First-principles data

1. rhombohedral HfTiCN in R3m: DFT (PBEsol) density of electronic states g(E) within roughly 0.2 eV on either side of the Fermi level 0.295 states/eV per atom, average Fermi velocity 6.640 10⁵ m/s, Drude plasma energy ħω_p averaged over directions 6.154 eV, ħω_p,ab 6.122 eV, c-axis Drude plasma frequency 6.218 eV, ⟨ρλ⟩ (orientational average) 9.610 10⁻¹⁶ Ω m²
2. orthorhombic WCo$_7$ in Pmm2, ε$_{biax}$ = +1% in the (100) plane: DFT (PBE) density of electronic states g(E) within roughly 0.2 eV on either side of the Fermi level 1.095 states/eV per atom, near-E$_F$ spin polarization -35.68 %, highest spin magnetic moment among all atomic sites 1.651 Bohr magnetons, strain-induced change in total energy 2.742 meV per atom, ⟨σ$_∥$⟩ (tension positive) 3.673 GPa
3. cubic Cu$_3$Ni in Pm$\bar{3}$m: PW91 density of electronic states g(E) within roughly 0.2 eV on either side of the Fermi level 0.520 states/eV per atom, average Fermi velocity 4.923 10⁵ m/s
4. tetragonal IrCoNiSi$_6$ in I4mm, ε$_{biax}$ = +3% in the (001) plane, all other strains zero: AM05 density of electronic states g(E) within roughly 0.2 eV on either side of the Fermi level 0.290 states/eV per atom
5. 1T-TiSe$_2$: LDA+SOC density of electronic states g(E) within roughly 0.2 eV on either side of the Fermi level 0.326 states/eV per atom, average Fermi velocity 4.127 10⁵ m/s
6. triclinic CuC$_2$N$_2$S$_2$ in P$\bar{1}$: r2SCAN+rVV10 density of electronic states g(E) within roughly 0.2 eV on either side of the Fermi level 0.224 states/eV per atom
7. tetragonal FeCo$_2$Ni in P4/mmm: DFT (PBE) density of electronic states g(E) within roughly 0.2 eV on either side of the Fermi level 0.924 states/eV per atom, near-E$_F$ spin polarization -47.98 %, highest spin magnetic moment among all atomic sites 2.520 Bohr magnetons
8. cubic Li$_2$AuGa in F$\bar{4}$3m, under an applied pressure of 10 GPa: WC density of electronic states g(E) within roughly 0.2 eV on either side of the Fermi level 0.272 states/eV per atom, average Fermi velocity 10.93 10⁵ m/s
9. trigonal VPtSSe$_3$ in P3m1, ε$_{biax}$ = -4.5% in the (0001) plane: PBE+D3(BJ) (remark: doubtful: the average over energy may be far from the value at the Fermi level itself, and can even change the other way) density of electronic states g(E) within roughly 0.2 eV on either side of the Fermi level 0.469 states/eV per atom
10. tetragonal MoH in P4$_2$/mmc: DFT-LDA density of electronic states g(E) within roughly 0.2 eV on either side of the Fermi level 0.548 states/eV per atom, average Fermi velocity 4.967 10⁵ m/s
11. orthorhombic ordered Si$_{2.5}$Ge$_{0.5}$C$_2$ in Imm2, ε$_{biax}$ = -2.25% in the (001) plane: optB88-vdW density of electronic states g(E) within roughly 0.2 eV on either side of the Fermi level 0.094 states/eV per atom
12. B2 AgMg in Pm$\bar{3}$m: DFT (PBE) density of electronic states g(E) within roughly 0.2 eV on either side of the Fermi level 0.288 states/eV per atom, average Fermi velocity 12.62 10⁵ m/s, VRH shear modulus G 28.70 GPa, Young's modulus (Voigt–Reuss–Hill average) 74.96 GPa, single-crystal elastic constant C11 81.31 GPa, single-crystal elastic constant C12 55.89 GPa [measured: C11 = 84 GPa (B2, single crystal, 298 K), C12 = 56.35 GPa (single crystal, 300 K, ultrasonic pulse-echo)]
13. cubic Sr$_2$NiMoSe$_6$ in Fm$\bar{3}$m: r2SCAN meta-GGA density of electronic states g(E) within roughly 0.2 eV on either side of the Fermi level 0.481 states/eV per atom, near-E$_F$ spin polarization 31.09 %, highest spin magnetic moment among all atomic sites 1.587 Bohr magnetons
14. tetragonal Pb$_2$BiTaO$_6$ in P4/mmm: AM05 density of electronic states g(E) within roughly 0.2 eV on either side of the Fermi level 0.177 states/eV per atom
15. cubic Li in Fm$\bar{3}$m, ε$_{biax}$ = +3% in the (111) plane: MS2 density of electronic states g(E) within roughly 0.2 eV on either side of the Fermi level 0.473 states/eV per atom, average Fermi velocity 8.323 10⁵ m/s, strain-induced change in total energy 3.613 meV per atom, ⟨σ$_∥$⟩ (tension positive) 0.880 GPa
16. tetragonal PbSiGe$_2$ in P$\bar{4}$m2, -1.2% [100] uniaxial strain: r2SCAN meta-GGA (remark: doubtful) density of electronic states g(E) within roughly 0.2 eV on either side of the Fermi level 0.063 states/eV per atom
17. HfTiB2 in Pmc21: DFT (PBEsol) density of electronic states g(E) within roughly 0.2 eV on either side of the Fermi level 0.503 states/eV per atom
18. hexagonal ZrC in P6$_3$/mmc: PBE+SOC density of electronic states g(E) within roughly 0.2 eV on either side of the Fermi level 0.096 states/eV per atom
19. CdI2-type FeBr$_2$: r2SCAN meta-GGA density of electronic states g(E) within roughly 0.2 eV on either side of the Fermi level 0.820 states/eV per atom, average Fermi velocity 1.566 10⁵ m/s, near-E$_F$ spin polarization -100 %, highest spin magnetic moment among all atomic sites 3.577 Bohr magnetons [measured: ordered moment = 4.4 μB (hexagonal, for Fe, neutron diffraction)]
20. tetragonal La$_2$NiS$_4$ in I4/mmm, -2% [001] uniaxial strain: DFT (PBE) density of electronic states g(E) within roughly 0.2 eV on either side of the Fermi level 0.703 states/eV per atom, near-E$_F$ spin polarization -52.84 %, highest spin magnetic moment among all atomic sites 0.719 Bohr magnetons, strain-induced change in total energy 2.400 meV per atom, σ$_{uniaxial}$ (tensile > 0) -1.760 GPa
21. TiGeSi in Fdd2, -0.8% biaxial strain in the (001) plane: r2SCAN meta-GGA density of electronic states g(E) within roughly 0.2 eV on either side of the Fermi level 0.331 states/eV per atom
22. cubic Ba$_2$SbVO$_6$ in Fm$\bar{3}$m: DFT (PBE) density of electronic states g(E) within roughly 0.2 eV on either side of the Fermi level 0.550 states/eV per atom, near-E$_F$ spin polarization 99.93 %, highest spin magnetic moment among all atomic sites 1.520 Bohr magnetons
23. BiAs in P63/mmc: DFT (PBEsol) (remark: doubtful) density of electronic states g(E) within roughly 0.2 eV on either side of the Fermi level 0.349 states/eV per atom
24. HfTa2Mo2C5 in C2/m, +4.5% shear strain between [100] and [010]: DFT (PBEsol) density of electronic states g(E) within roughly 0.2 eV on either side of the Fermi level 0.314 states/eV per atom
25. GeScInTe4 in I-4m2: rev-vdW-DF2 density of electronic states g(E) within roughly 0.2 eV on either side of the Fermi level 0.375 states/eV per atom
26. BaSi2 in P6/mmm, +1% uniaxial strain along [1-100]: DFT (PBE) density of electronic states g(E) within roughly 0.2 eV on either side of the Fermi level 0.589 states/eV per atom
27. tetragonal HfW in P4/mmm: r2SCAN meta-GGA density of electronic states g(E) within roughly 0.2 eV on either side of the Fermi level 0.900 states/eV per atom, average Fermi velocity 5.029 10⁵ m/s
28. TiVGe2Si2 in C2: DFT-LDA density of electronic states g(E) within roughly 0.2 eV on either side of the Fermi level 0.362 states/eV per atom
29. Fe2Pt3Pd3 in P4mm, +1.6% biaxial strain in the (001) plane: DFT (PBEsol) density of electronic states g(E) within roughly 0.2 eV on either side of the Fermi level 1.065 states/eV per atom, near-E$_F$ spin polarization -41.22 %, highest spin magnetic moment among all atomic sites 3.225 Bohr magnetons, ⟨σ$_∥$⟩ (tension positive) 3.776 GPa
30. cubic ZrN in Fm$\bar{3}$m, constrained to the TiN lattice: DFT (PBEsol) density of electronic states g(E) within roughly 0.2 eV on either side of the Fermi level 0.256 states/eV per atom, average Fermi velocity 12.28 10⁵ m/s, VRH shear modulus G 259.5 GPa, Young's modulus (Voigt–Reuss–Hill average) 686.8 GPa, single-crystal elastic constant C11 1479 GPa, single-crystal elastic constant C12 232.6 GPa [measured: unstrained ZrN (NaCl type, Fm-3m): shear modulus = 159 GPa; unstrained ZrN (fcc, Fm-3m): Young's modulus = 510 GPa]
31. monoclinic CoNi$_3$Ge$_2$Si$_2$ in Pm: DFT (PBEsol) density of electronic states g(E) within roughly 0.2 eV on either side of the Fermi level 0.297 states/eV per atom
32. hexagonal TaWCo$_6$ in P$\bar{6}$m2: DFT (PBE) density of electronic states g(E) within roughly 0.2 eV on either side of the Fermi level 0.846 states/eV per atom, near-E$_F$ spin polarization 10.15 %, highest spin magnetic moment among all atomic sites 0.400 Bohr magnetons